{"formula": "MgO", "case": "film with its surfaces parallel to the (001) planes, about 8 Å thick, with Ni for the outermost Mg", "xc": "r2SCAN+rVV10", "largest on-site spin moment [Bohr magnetons]": 1.685}
{"formula": "SbY", "sg": "F-43m", "case": "lanthanum-for-yttrium substitution, 1 in 16", "xc": "r²SCAN", "lattice constant a [Å]": 6.960, "average distance from the impurity site to the 4 nearest atoms [Å]": 3.145, "atomic volume change ΔΩ/Ω_0 [%]": 0.866}
{"formula": "BiSbTe3", "sg": "C2/m", "case": "sheet, 1 layer", "xc": "PBE+D3", "calculated minimum direct band gap [eV]": 1.091}
{"formula": "rutile O2Ti", "sg": "P42/mnm", "xc": "GGA-PBEsol", "volume per atom [Å^3/atom]": 10.3, "measured": "volume = 10.40 Å³/atom (diffraction)"}
{"formula": "galena (PbS)", "sg": "Fm-3m", "case": "(110) facet, 8.5 Å film", "xc": "HSE", "electron affinity χ [eV]": 3.04, "measured": "PbS (Fm-3m): electron affinity = 4.6 eV (300 K)"}
{"formula": "rhombohedral Bi", "sg": "R-3m", "case": "(11-20) surface, 6.9 Å film", "xc": "GGA-PBE", "electron affinity χ [eV]": 4.26}
{"formula": "KAlMo2O8", "sg": "P-3m1", "xc": "r²SCAN", "formation energy [eV per atom]": -2.49}
{"formula": "AlN4Sc3", "sg": "R-3m", "case": "(11-20) facet, 7.8 Å film", "xc": "DFT-LDA", "IP [eV]": 3.37}
{"formula": "fcc Pd", "case": "(111) facet, 17.9 Å film", "xc": "DFT-LDA", "density of states within about 0.2 eV of the Fermi energy [states/eV per atom]": 2.176}
{"formula": "alpha-B3BiO6", "case": "neutral vacancy on the oxygen sublattice (site 2 of 3), 30-atom cell, from the pure elements", "xc": "r²SCAN", "remark": "doubtful: it includes the strain energy of another functional's geometry", "defect formation enthalpy ΔH_f [eV]": 4.97}
{"formula": "C6Mo3NbTaZr", "sg": "Pm", "xc": "rSCAN", "density of states within about 0.4 eV of the Fermi energy [states/eV per atom]": 0.400}
{"formula": "Cu2MnSn", "sg": "Ama2", "case": "(100) surface, 8.5 Å film", "xc": "GGA-PBEsol", "remark": "not the ground state", "average nearest-neighbor distance ⟨d_NN⟩ [Å]": 2.606, "geometric slab thickness excluding atomic radii [Å]": 6.856, "minimum interatomic distance [Å]": 2.547}
{"formula": "1T-Se2Sn", "sg": "P-3m1", "case": "atomically thin sheet, 2 layers", "xc": "PBEsol+D3(BJ)+SOC", "electron affinity χ [eV]": 5.34, "measured": "Se2Sn (P-3m1): electron affinity = 5.18 eV (n-type)"}
{"formula": "NaScAg2As2", "sg": "P-62m", "case": "Ca substituting for Sc, 1 in 6", "xc": "GGA-PBE", "lattice constant a [Å]": 7.058, "c [Å]": 8.478, "average distance from the impurity site to the 15 nearest atoms [Å]": 3.280, "atomic volume change ΔΩ/Ω_0 [%]": 0.816}
{"formula": "HfSnS4", "sg": "Imma", "case": "(110) surface, 5.2 Å film", "xc": "MACE-MPA-0 (machine-learned potential)", "surface energy γ [J/m²]": 0.37}
{"formula": "RuIr", "sg": "P4/mmm", "case": "(110) surface, 3.8 Å film", "xc": "GGA-PBE", "average nearest-neighbor distance ⟨d_NN⟩ [Å]": 2.564, "geometric slab thickness excluding atomic radii [Å]": 1.705, "minimum interatomic distance [Å]": 2.564}
{"formula": "zinc-blende ClCu", "case": "(110) facet, 9.4 Å film", "xc": "r²SCAN", "calculated E_gap [eV]": 1.46, "measured": "bulk ClCu (zincblende, F-43m): band gap = 3.4 eV"}
{"formula": "MgZn2Te3", "sg": "Pmm2", "case": "neutral Zn vacancy (site 2 of 3), 24-atom cell", "xc": "GGA-PBE", "avg. 1NN radial relaxation around the defect (+ outward, − inward) [Å]": -0.139, "maximum displacement of a host atom from its unrelaxed position [Å]": 0.239}
{"formula": "cubic perovskite BaO3Zr", "case": "neutral vacancy on the zirconium sublattice, 40-atom cell, from the pure elements", "xc": "SevenNet-l3i5 (machine-learned potential)", "defect formation enthalpy ΔH_f [eV]": 15.57}
{"formula": "Al4AsSb3", "sg": "R3m", "xc": "GGA-PBEsol", "electron effective mass m* [m_e]": 0.11}
{"formula": "Pb2SSe", "sg": "R-3m", "xc": "GGA-PBEsol", "lattice constant a [Å]": 4.241, "c [Å]": 20.82}
{"formula": "LiVO3", "sg": "R-3", "xc": "GGA-PBE", "calculated largest E_g near the Fermi energy [eV]": 2.626, "calculated occupied-unoccupied gap [eV]": 2.626, "measured": "LiVO3 (C2/c): band gap = 3.1 eV (powder, 295 K, diffuse reflectance)"}
{"formula": "diamond-cubic Ge", "sg": "Fd-3m", "case": "(111) surface, 13.0 Å film, hydrogen-capped", "xc": "PBE+D3", "electron affinity χ [eV]": 4.13}
{"formula": "Al2RhRu", "sg": "Pm", "case": "neutral vacancy on the rhodium sublattice (site 1 of 3), 24-atom cell", "xc": "GGA-PBE", "remark": "doubtful", "density of states within about 0.4 eV of the Fermi energy [states/eV per atom]": 0.361}